{"compound": "InSO₃H", "space_group": "No. 2", "method": "MS2", "mean electron effective mass [electron masses]": 0.78}
{"compound": "lanthanum yttriate (LaYO₃)", "space_group": "No. 74", "system": "Lu on the La site, sublattice concentration 1/6", "method": "DSH", "calculated widest gap near the Fermi level [eV]": 5.838, "calculated gap between filled and empty levels [eV]": 5.838}
{"compound": "BiInSb₂Te₆", "space_group": "No. 6", "system": "freestanding sheet, 2-layer", "method": "r²SCAN+D3(BJ)", "remark": "doubtful", "electron affinity [eV]": 4.79}
{"compound": "Cu2GeS3", "space_group": "Imm2", "system": "(010) surface, 16.5 Å film", "method": "SG4", "remark": "doubtful: it includes the strain energy of another functional's geometry", "surface energy [J/m²]": 0.31}
{"compound": "Ti₂NbAl₉", "space_group": "No. 139", "system": "neutral antisite Al on the Nb sublattice, 48-atom simulation cell", "method": "r2SCAN", "density of states within about 0.4 eV of the Fermi level [states/eV per atom]": 0.307}
{"compound": "Ag6Cu", "space_group": "R-3", "system": "(11-20) surface, 11.2 Å film", "method": "HSE12", "density of states within about 0.2 eV of the Fermi level [states/eV per atom]": 0.248}
{"compound": "Cr₄CoGaS₈", "space_group": "No. 216", "system": "P on the S site (next to 1 Co and 3 Cr), sublattice concentration 1/32", "method": "MACE-MPA-0 (machine-learned potential)", "substitution energy [eV]": 0.79}
{"compound": "MgAg3Zn3", "space_group": "P63/m", "method": "HSE06", "density of states within about 0.4 eV of the Fermi level [states/eV per atom]": 0.220}
{"compound": "Ca7Pd2Au2", "space_group": "Imm2", "system": "(010) surface, 22.9 Å film", "method": "HSE06", "work function [eV]": 3.04}
{"compound": "(100)-oriented CsCo₃O₆ surface", "space_group": "No. 12", "system": "slab thickness = 9.4 Å", "method": "HISS", "net magnetic moment [μB per atom]": 0.20}
{"compound": "silver aluminum disulfide (AgAlS₂)", "space_group": "No. 156", "system": "Te on the S site (4-fold site), with 2.78% tellurium", "method": "SCAN+rVV10", "calculated widest gap near the Fermi level [eV]": 1.855, "calculated gap between filled and empty levels [eV]": 1.855, "measured": "AgAlS2 (I-42d): band gap 3.19 eV (the energy of the direct band-edge exciton, at 300 K, by thermoreflectance spectroscopy, on a single crystal)"}
{"compound": "(112̄0)-oriented Hg₂Zn₂S₃Te surface", "space_group": "No. 156", "system": "slab thickness = 10.1 Å", "method": "r2SCAN", "ionization potential [eV]": 5.23}
{"compound": "Sc6Ga2N", "space_group": "Fm-3m", "system": "Cd substituting for Ga, 1 in 8", "method": "r²SCAN+SOC", "density of states within about 0.4 eV of the Fermi level [states/eV per atom]": 0.838}
{"compound": "TeO3", "space_group": "R-3c", "method": "WC", "calculated widest gap near the Fermi level [eV]": 1.419, "calculated gap between filled and empty levels [eV]": 1.419, "measured": "optical gap 3.1 eV (at an unstated temperature, by diffuse reflectance)"}
{"compound": "Ga₃Al₅P₅As₃", "space_group": "No. 8", "system": "neutral Ga-site vacancy (site 3 of 3), 32 atoms per supercell, pure elements as reference", "method": "PBEsol", "remark": "doubtful", "formation energy [eV]": 3.58}
{"compound": "Ga₈Sb₇P", "space_group": "No. 156", "method": "r2SCAN", "volume [Å³ per atom]": 27.6}